Calculated properties

At the BLYP level, Cu$_{3}$Ag$_{2}$Ni (space group P2/m, monoclinic) shows an atomic volume of 14 A^3/atom.
According to LDA, Cu2FeI4 (space group I-42m) has an atomic volume of 27 A^3/atom.
At the MACE-MPA-0 (machine-learned potential) level, MgCdZn2S4 (space group Cm) shows an atomic volume of 22 A^3/atom.
At the r2SCAN+D3(BJ) level, ThMgI$_{6}$ (space group P$\bar{3}$1m, trigonal) shows an atomic volume of 43 A^3/atom.
According to PBEsol, Sn$_{4}$CuPd$_{2}$ (space group R$\bar{3}$m, rhombohedral) (at 4 GPa) has an atomic volume of 20 A^3/atom.
According to PET-OMat-S (machine-learned potential), Al$_{2}$AgTa (space group P4/mmm, tetragonal) has an atomic volume of 17 A^3/atom.
At the r2SCAN level, WMo2Pt (space group P4/mmm) shows an atomic volume of 15 A^3/atom.
At the SevenNet-l3i5 (machine-learned potential) level, BaSrF4 (space group P4/mmm) shows an atomic volume of 19 A^3/atom.
According to PBEsol, Zn$_{5}$Se$_{3}$STe (space group Cm, monoclinic) (+1% biaxial strain in the (001) plane) has an atomic volume of 23 A^3/atom.
At the r2SCAN+SOC level, GaLi$_{2}$ (space group Cmcm, orthorhombic) (+2% uniaxial strain along [010]) shows an atomic volume of 15 A^3/atom. In experiments on unstrained GaLi2 (Cmcm), the volume is 15.83 Å³/atom (diffraction).
At the SCAN+rVV10 level, TaSe$_{2}$ (space group P6$_{3}$/mmc, hexagonal) shows an atomic volume of 24 A^3/atom. In experiments on TaSe2 (P63/mmc), the volume is 21.58 Å³/atom (diffraction).
According to HSE06, GaCa$_{2}$IO$_{6}$ (space group R3, rhombohedral) has an atomic volume of 15 A^3/atom.
According to rVV10, BiSbTe$_{3}$ (space group Cm, monoclinic) has an atomic volume of 36 A^3/atom.
According to HSE06, Bi$_{2}$Zn$_{2}$Ba (space group Fmmm, orthorhombic) has an atomic volume of 29 A^3/atom.
At the HSE06 level, SnCu$_{2}$Sb (space group R$\bar{3}$m, rhombohedral) shows an atomic volume of 20 A^3/atom.
According to r2SCAN-L, Sc3Ni2Zn (space group P4/mmm) (-1.2% biaxial strain in the (100) plane) has an atomic volume of 16 A^3/atom.
According to PBEsol, In3Al2N2As3 (space group R3m) has an atomic volume of 20 A^3/atom.
At the GFN1-xTB (tight binding) level, In2Al2NP3 (space group Pmm2) (-1.5% uniaxial strain along [010]) shows an atomic volume of 21 A^3/atom.
At the HSE06 level, Fe$_{7}$Mn (space group Fm$\bar{3}$m, cubic) shows an atomic volume of 13 A^3/atom.
According to PBEsol, CdZn$_{5}$Te$_{5}$Se (space group Cm, monoclinic) has an atomic volume of 28 A^3/atom.
According to r2SCAN, AgCs$_{3}$F$_{4}$ (space group Immm, orthorhombic) has an atomic volume of 24 A^3/atom.
At the r2SCAN level, Ga$_{4}$P$_{3}$Sb (space group P3m1, trigonal) shows an atomic volume of 22 A^3/atom.
According to AM05+U, Fr2CuAgS4 (space group Amm2) has an atomic volume of 38 A^3/atom.
At the r2SCAN level, Mg$_{2}$BC$_{2}$ (space group I4/mmm, tetragonal) shows an atomic volume of 12 A^3/atom.